Simulation summary

RbK3Ag2Sb2 in Pm, #6, neutral V_{K} (site 3 of 3), 32-atom cell; r2SCAN meta-GGA (remark: doubtful: the moment doesn't fit the electron count, so bands are partly filled on this k-mesh); calculated largest energy gap near the Fermi level: 1.384 eV; calculated HOMO-LUMO gap: 0.000 eV
AlB2N3 in P63mc, #186; WC; calculated largest energy gap near the Fermi level: 3.800 eV; calculated HOMO-LUMO gap: 3.800 eV
Al5P3AsSb in R3m, S substituting for As, 1 in 4; HSE06 hybrid DFT; calculated largest energy gap near the Fermi level: 0.489 eV; calculated HOMO-LUMO gap: 0.000 eV
MgCd5Se4Te2 in P3m1, Cl substituting for Se (site 3 of 4), 1 in 12; HSE06 hybrid DFT (remark: doubtful); calculated largest energy gap near the Fermi level: 0.840 eV
Mg4SeTe3 in R3m, Bi substituting for Se, 1 in 4; DFT (PBEsol); calculated largest energy gap near the Fermi level: 1.149 eV; calculated HOMO-LUMO gap: 0.000 eV
lanthanum vanadate in P21/c, #14, Hf_{V}, 1 in 4; r2SCAN+rVV10; calculated largest energy gap near the Fermi level: 2.628 eV; calculated HOMO-LUMO gap: 0.849 eV [measured: LaVO4 (P21/c): optical gap 3.4 eV (roughly, from a Tauc plot that assumes an indirect gap, at room temperature, by diffuse reflectance, on a polycrystal)]
Sr3SeF3 in R-3, #148, neutral Se_{i}, 28-atom cell; DFT (PBEsol); calculated largest energy gap near the Fermi level: 1.644 eV; calculated HOMO-LUMO gap: 0.661 eV
tetragonal lead titanate, Cr_{Ti}, 1 in 8; HSE06 hybrid DFT (remark: doubtful); calculated largest energy gap near the Fermi level: 1.497 eV
Ga2Al3BAs6 in Cm, neutral Al interstitial, 72-atom cell; DFT-LDA (remark: doubtful); calculated largest energy gap near the Fermi level: 0.274 eV
Mg2Zn6S7Se in P3m1, #156, Te_{S} (site 4 of 7), 1 in 21; rev-vdW-DF2; calculated largest energy gap near the Fermi level: 1.541 eV; calculated HOMO-LUMO gap: 1.541 eV
Sn4PtSe10 in P-3m1, #164, neutral Pt_{Sn} (site 1 of 2), 45-atom cell; mBEEF; calculated largest energy gap near the Fermi level: 0.343 eV; calculated HOMO-LUMO gap: 0.343 eV
MgHg2ZnS4 in P3m1; r2SCAN+D3(BJ); calculated largest energy gap near the Fermi level: 0.796 eV; calculated HOMO-LUMO gap: 0.796 eV
Ga2S2Se in I41md, #109, neutral V_{Ga}, 40-atom cell; HISS; calculated largest energy gap near the Fermi level: 2.182 eV; calculated HOMO-LUMO gap: 2.182 eV; total spin moment ms of the cell: 1 Bohr magnetons; largest atomic spin magnetic moment: 0.360 Bohr magnetons
In4P2AsSb in P-4m2, #115, neutral As_{P}, 32-atom cell; HISS; calculated largest energy gap near the Fermi level: 0.804 eV; calculated HOMO-LUMO gap: 0.804 eV
In2Si2O7 in Fd-3m; vdW-DF3-opt2; calculated largest energy gap near the Fermi level: 2.049 eV; calculated HOMO-LUMO gap: 2.049 eV
Zr3GeO8 in I-42m, Na substituting for Zr (8-fold site), 1 in 6; r2SCAN meta-GGA; calculated largest energy gap near the Fermi level: 3.681 eV; calculated HOMO-LUMO gap: 0.092 eV